{"compound": "NiTe", "space_group": "I4/m", "method": "PBEsol+DMFT", "largest lasting moment of a d shell in the paramagnet [μB]": 0.091, "largest instantaneous moment of a d shell [μB]": 0.984, "mass enhancement of the quasiparticles": 1.322}
{"compound": "Ge2Pd2U", "space_group": "I4/mmm", "method": "PBEsol+SOC", "net moment [μB per atom]": 0.00}
{"compound": "C4MoSi2Ta", "space_group": "P3m1", "system": "P3m1 chemical order, 10% hetero-pairs", "method": "N12-SX", "density of states within about 0.4 eV of the Fermi level [states/eV per atom]": 0.238}
{"compound": "CuTi2Sb3", "space_group": "P-4m2", "lab value": "volume 22.18 Å³/atom (diffraction)", "method": "PET-OMAD-S (machine-learned potential)", "volume [Å³ per atom]": 19.2}
{"compound": "ordered Hg0.4Zn0.6S0.4Se0.6", "space_group": "Imm2", "method": "WC", "energy of formation [eV per atom]": -0.51}
{"compound": "S4SiSr2", "space_group": "Ama2", "lab value": "S4SiSr2 (P21/m): optical gap 4.35 eV (roughly, the onset of absorption, at an unstated temperature, by diffuse reflectance, on a powder)", "method": "LDA", "calculated smallest direct gap [eV]": 3.189}
{"compound": "BrF3Ta", "space_group": "C2/m", "method": "r2SCAN+D3(BJ)", "remark": "doubtful", "mean electron mass [electron masses]": 5.85}
{"compound": "B2 IrAl", "space_group": "Pm-3m", "method": "r²SCAN", "volume [Å³ per atom]": 13.4}
{"compound": "CoCuIrSn", "space_group": "F-43m", "method": "WC", "density of states within about 0.2 eV of the Fermi level [states/eV per atom]": 0.601, "mean Fermi velocity [10⁵ m/s]": 3.692}
{"compound": "Se4Sn2Te2V", "space_group": "P3m1", "method": "r2SCAN+D3(BJ)", "remark": "doubtful: it includes the strain energy of another functional's geometry", "energy of formation [eV per atom]": -0.19}
{"compound": "Hf3O10Sr4", "space_group": "I4/mmm", "system": "under 5 GPa", "method": "r²SCAN", "lattice constant a [Å]": 4.060, "lattice constant c [Å]": 28.79, "density [g/cm³]": 7.319, "mean distance to the nearest neighbour [Å]": 2.171, "shortest distance from Hf to its first shell of neighbours [Å]": 2.030, "longest distance from Hf to its first shell of neighbours [Å]": 2.059}
{"compound": "Pb4MgSe2Te3", "space_group": "I4mm", "method": "HSE06", "density [g/cm³]": 7.431, "mean distance to the nearest neighbour [Å]": 2.992, "lattice constant a [Å]": 4.457, "lattice constant c [Å]": 31.36, "mean distance from the Mg site to its 6 nearest neighbours [Å]": 3.064}
{"compound": "FeSbO4", "space_group": "I41md", "system": "-1.2% biaxial strain in the (001) plane", "method": "HSE03", "calculated smallest direct gap [eV]": 2.981}
{"compound": "AuSc2Tl", "space_group": "P4/mmm", "method": "r²SCAN", "energy of formation [eV per atom]": -0.62}
{"compound": "AgMg4Pd2Rh", "space_group": "R-3m", "method": "HSE06", "density of states within about 0.2 eV of the Fermi level [states/eV per atom]": 0.372}
{"compound": "FeS6V2", "space_group": "C2/m", "method": "rev-vdW-DF2", "mean distance from the Fe site to its 6 nearest neighbours [Å]": 2.294}
{"compound": "Au3Bi2KRb2", "space_group": "R-3m", "system": "under +4.5% shear between [0001] and [11-20]", "method": "r²SCAN", "hole mass (harmonic mean over directions) [m_e]": 0.356, "energy relative to the unstrained cell [meV/atom]": 1.663, "shear stress [GPa]": 0.352}
{"compound": "Co4LaSi", "space_group": "Cmmm", "method": "r²SCAN", "remark": "doubtful", "reflectance at 589 nm [%]": 61.02, "refractive index at 589 nm": 2.643, "extinction coefficient at 589 nm": 3.722, "refractive index at 193 nm": 1.578, "extinction coefficient at 193 nm": 1.870}
{"compound": "Ti2MnFeIr2Al2", "space_group": "P-4m2", "method": "rVV10", "orbital moment of the most magnetic element [μB]": 0.070, "Poisson's ratio (Hill average)": 0.282, "longitudinal speed of sound in a polycrystal [km/s]": 5.948, "transverse speed of sound in a polycrystal [km/s]": 3.276, "elastic Debye temperature [K]": 454.1}
{"compound": "TiIr", "space_group": "P4/mmm", "lab value": "TiIr (phase not stated): band gap 0 eV (a metal, no gap)", "method": "r2SCAN+rVV10", "calculated band gap [eV]": 0.00}
{"compound": "ordered PbSnSe1.5Te0.5", "space_group": "Amm2", "method": "HSE06", "remark": "doubtful: it includes the strain energy of another functional's geometry", "energy of formation [eV per atom]": -0.45}
{"compound": "MoS8TiV2", "space_group": "Pmm2", "method": "HSE06+D3(BJ)", "net moment [μB per atom]": 0.15}
{"compound": "Sc4C3", "space_group": "I-43d", "system": "-0.8% biaxial strain in the (110) plane", "method": "HSE06", "calculated band gap [eV]": 0.98}
{"compound": "GeTiO3", "space_group": "I4/m", "method": "PBEsol", "mean electron mass [electron masses]": 0.77}